Crystal; Symmetry; Theory; Result; experiment
CrF3; R-3c, no. 167; r2SCAN+U; calculated smallest direct band-gap energy Eg,dir 3.56 eV; -
Ba3Mn2RuO9; R-3m, no. 166; HSE06 hybrid DFT; "calculated smallest direct band-gap energy Eg,dir 1.39 eV; calculated SOC-corrected band gap 1.36 eV"; -
Hf3ZrO8; P1; HSE06 hybrid DFT; calculated smallest direct band-gap energy Eg,dir 6.06 eV; -
hexagonal Mg3BN3; -; HSE06 hybrid DFT; calculated smallest direct band-gap energy Eg,dir 2.56 eV; -
galena (PbS); -; HSE06 hybrid DFT; "calculated smallest direct band-gap energy Eg,dir 0.84 eV; calculated SOC-corrected band gap 0.33 eV"; smallest direct gap = 0.41 eV (rocksalt, 300 K), band gap = 0.42 eV (NaCl type, 300 K, direct)
Nowotny–Juza LiZnAs; -; HSE06 hybrid DFT; calculated smallest direct band-gap energy Eg,dir 1.59 eV; band gap = 1.51 eV (300 K, optical absorption edge)
MgCd3Te4; Amm2, no. 38; HSE06 hybrid DFT; "calculated smallest direct band-gap energy Eg,dir 1.91 eV; calculated SOC-corrected band gap 1.63 eV"; -
NaGdSe2; R-3m; HSE06 hybrid DFT; "calculated smallest direct band-gap energy Eg,dir 2.71 eV; calculated SOC-corrected band gap 2.58 eV"; -